Crystal; Space group; System; Method; Remark; Result; expt.
hexagonal ordered Hf0.5Zr0.5; P-6m2, no. 187; +1% (0001) biaxial strain; r2SCAN; without LO-TO splitting; highest zone-center phonon 123 cm-1; -
monoclinic CdSn2Pb3Te6; C2/m, no. 12; -; SOGGA11; doubtful: the gap is so narrow that the bands may be crossed or inverted; calculated band gap 0.03 eV; -
tetragonal AlRu2Ti3; P4/mmm, no. 123; -; r2SCAN; -; "density of states within about 0.2 eV of the Fermi level 0.645 states/eV per atom; shear modulus (Hill average) 84.96 GPa; Young's modulus (Hill average) 220.4 GPa; elastic constant C11 321.6 GPa; elastic constant C12 98.87 GPa; elastic constant C13 147.9 GPa"; -
Ca2PdCuP2; P-6m2; -; PET-OMAD-S (machine-learned potential); -; volume 18.7 Å³/atom; -
SrP2PtO6; R-3m; -; r2SCAN; doubtful: two programs disagree under PBEsol; median energy of the optical transitions 6.806 eV; -
trigonal Gd2CN2O2; P-3m1, no. 164; +0.75% (0001) biaxial strain; PBEsol; -; "hole mass (harmonic mean over directions) 2.689 m_e; largest spin moment on one atom 6.853 μB; energy relative to the unstrained cell 0.994 meV/atom; mean in-plane stress, positive in tension 1.476 GPa"; -
YGe2; Cmcm; -; AM05; doubtful: it includes the strain energy of another functional's geometry; formation energy -0.68 eV/atom; -
orthorhombic TiMnCu2S4; Fmm2, no. 42; lattice fixed to that of Cu2MnZrS4; r2SCAN; -; calculated band gap 0.99 eV; -
monoclinic Al6N3As2Sb; Cm, no. 8; -; r2SCAN; -; formation energy -0.68 eV/atom; -
trigonal Pt2VSSe5; P3m1, no. 156; ↑↓↑↓ spin stacking of (10-10) planes; r²SCAN+rVV10; -; "density of states within about 0.4 eV of the Fermi level 0.362 states/eV per atom; largest spin moment on one atom 1.560 μB"; -
rhombohedral SnCdK2Br6; R3, no. 146; -; PET-OMAD-S (machine-learned potential); -; formation energy -1.29 eV/atom; -
rhombohedral In7As4Sb3; R3, no. 146; -; PBEsol0; -; calculated band gap 1.03 eV; -
monoclinic C2N2Te4; P2_1/c, no. 14; -; rVV10; -; formation energy 0.44 eV/atom; -
orthorhombic RuTiPb4O8; Cmmm, no. 65; -; PBEsol; -; "density of states within about 0.4 eV of the Fermi level 0.281 states/eV per atom; spin polarisation near the Fermi level -74.70 %; largest spin moment on one atom 1.295 μB"; -
L12-ordered Pt3Co; -; [001] axis strained uniaxially by -0.5%; LDA (VWN); -; "density of states within about 0.2 eV of the Fermi level 1.381 states/eV per atom; mean Fermi velocity 3.381 10⁵ m/s; spin polarisation near the Fermi level -39.60 %; largest spin moment on one atom 1.865 μB"; unstrained Pt3Co (Pm-3m): ordered moment = 1.64 μB (for Co, polarized neutron diffraction)
orthorhombic WMoV2S8; Pmm2, no. 25; -; rVV10; -; formation energy -0.94 eV/atom; -